Crystal & Symmetry & Case & experiment & Method & Remark & Result \\
\hline
tetragonal LaMg$_4$Ca$_3$ & P4/mmm, #123 & - & - & r2SCAN+rVV10 & - & electronic density of states near the Fermi level (within about 0.4 eV) 0.893 states/eV per atom \\
γ′-AlNi$_3$ & Pm-3m, #221 & - & ordered moment 0.075 μB (cubic Cu3Au type (L1_2), for Ni, magnetisation) & PBEsol+SOC & - & electronic density of states near the Fermi level (within about 0.4 eV) 0.981 states/eV per atom; highest spin moment of any atom 0.238 μ_B; max. abs. orbital moment on a single atom 0.016 μ_B \\
orthorhombic Os$_2$USi$_2$ & Fmmm, #69 & As incorporated on the Si sublattice (As$_{Si}$), on 1 of 16 sublattice sites & - & r2SCAN & - & electronic density of states near the Fermi level (within about 0.4 eV) 0.571 states/eV per atom; net magnetic moment of the simulation cell (spin only) 0.003 μ_B; highest spin moment of any atom 2.161 μ_B \\
rhombohedral VZr$_2$Hf$_2$N$_5$ & R-3m, #166 & - & - & PBEsol & not the ground state; doubtful & electronic density of states near the Fermi level (within about 0.4 eV) 0.458 states/eV per atom \\
Ti3Ta2NbRu6 & I4mm & neutral Ti vacancy (site 3 of 3), 24-atom cell & - & r2SCAN-L & - & electronic density of states near the Fermi level (within about 0.4 eV) 0.621 states/eV per atom \\
trigonal In$_2$V$_3$HfC$_2$ & P3m1, #156 & - & - & r2SCAN & - & electronic density of states near the Fermi level (within about 0.4 eV) 0.624 states/eV per atom \\
rhombohedral AlAu$_6$MgBa$_2$ & R-3m, #166 & - & - & r2SCAN & - & electronic density of states near the Fermi level (within about 0.4 eV) 0.387 states/eV per atom \\
tetragonal ZnMgCa$_2$N & P4/mmm, #123 & - & - & HSE12s & - & electronic density of states near the Fermi level (within about 0.4 eV) 0.479 states/eV per atom; Hill shear modulus 36.97 GPa; VRH-averaged elastic modulus E 90.77 GPa; highest Γ-point phonon frequency of the simulation cell 494.1 cm^-1; Poisson's ratio (Voigt–Reuss–Hill average) 0.228; longitudinal wave velocity of the polycrystalline aggregate 5.965 km/s \\
tetragonal In$_3$Rh$_4$Mg & I4/mmm, #139 & Tl incorporated on the In sublattice (Tl$_{In}$) (site 1 of 2), x_Tl = 16.7% & - & MVS & - & electronic density of states near the Fermi level (within about 0.4 eV) 0.250 states/eV per atom \\
WVO4 & I41md & - & - & r2SCAN & - & electronic density of states near the Fermi level (within about 0.4 eV) 0.353 states/eV per atom \\
rhombohedral In$_6$O & R-3m, #166 & - & - & PBEsol & doubtful & electronic density of states near the Fermi level (within about 0.4 eV) 0.366 states/eV per atom \\
cubic WV$_4$Ti & F-43m, #216 & - & - & BLYP & - & electronic density of states near the Fermi level (within about 0.4 eV) 1.341 states/eV per atom \\
cubic PdMoHf$_2$ & Fm-3m, #225 & neutral Hf-on-Mo antisite defect (Hf$_{Mo}$), supercell size: 32 atoms & - & AM05 & - & electronic density of states near the Fermi level (within about 0.4 eV) 0.648 states/eV per atom \\
tetragonal Ag$_3$Pd$_{12}$V & P4/mmm, #123 & - & - & WC & - & electronic density of states near the Fermi level (within about 0.4 eV) 1.001 states/eV per atom \\
trigonal SnPdY & P31m, #157 & neutral Pd-on-Y antisite defect (Pd$_{Y}$), supercell size: 27 atoms & - & HSE06 & - & electronic density of states near the Fermi level (within about 0.4 eV) 0.399 states/eV per atom \\
L12 AuCu3 & Pm-3m & Mn substituting for Cu, 1 in 24 & - & HSE06 & - & electronic density of states near the Fermi level (within about 0.4 eV) 0.244 states/eV per atom; DOS spin polarization near E$_F$ -2.95 %; net magnetic moment of the simulation cell (spin only) 4.719 μ_B; highest spin moment of any atom 4.467 μ_B \\
hexagonal Cr$_3$Mo$_4$ & P6/mmm, #191 & neutral Mo monovacancy (V$_{Mo}$) (15-fold site), supercell size: 28 atoms & - & HSE06 & - & electronic density of states near the Fermi level (within about 0.4 eV) 0.589 states/eV per atom \\
tetragonal Sc$_2$MgCSb & P4/mmm, #123 & neutral interstitial C (C$_{i}$), supercell size: 30 atoms & - & PBEsol & - & electronic density of states near the Fermi level (within about 0.4 eV) 0.369 states/eV per atom \\
monoclinic InAgSr$_6$ & C2/m, #12 & neutral Ag monovacancy (V$_{Ag}$), supercell size: 32 atoms & - & r2SCAN & - & electronic density of states near the Fermi level (within about 0.4 eV) 0.955 states/eV per atom \\
tetragonal CuCoLa$_2$C & P4/mmm, #123 & Ag incorporated on the Cu sublattice (Ag$_{Cu}$), on 1 of 6 sublattice sites & - & r2SCAN & - & electronic density of states near the Fermi level (within about 0.4 eV) 0.556 states/eV per atom \\
tetragonal Rh$_5$Sc$_2$B$_2$Si & P4/mbm, #127 & Ge incorporated on the Si sublattice (Ge$_{Si}$), on 1 of 4 sublattice sites & - & r2SCAN & - & electronic density of states near the Fermi level (within about 0.4 eV) 0.249 states/eV per atom \\
tetragonal AlPdPt$_2$ & P4/mbm, #127 & Ir incorporated on the Pt sublattice (Ir$_{Pt}$), on 1 of 16 sublattice sites & - & HSE06 & - & electronic density of states near the Fermi level (within about 0.4 eV) 0.360 states/eV per atom \\
hexagonal CoTiSi & P-62m, #189 & Li incorporated on the Co sublattice (Li$_{Co}$), on 1 of 9 sublattice sites & - & r2SCAN+rVV10 & - & electronic density of states near the Fermi level (within about 0.4 eV) 0.616 states/eV per atom \\
delafossite PdCoO2 & R-3m & W substituting for Co, 25% W & - & rMS-RPBEl & - & electronic density of states near the Fermi level (within about 0.4 eV) 0.549 states/eV per atom \\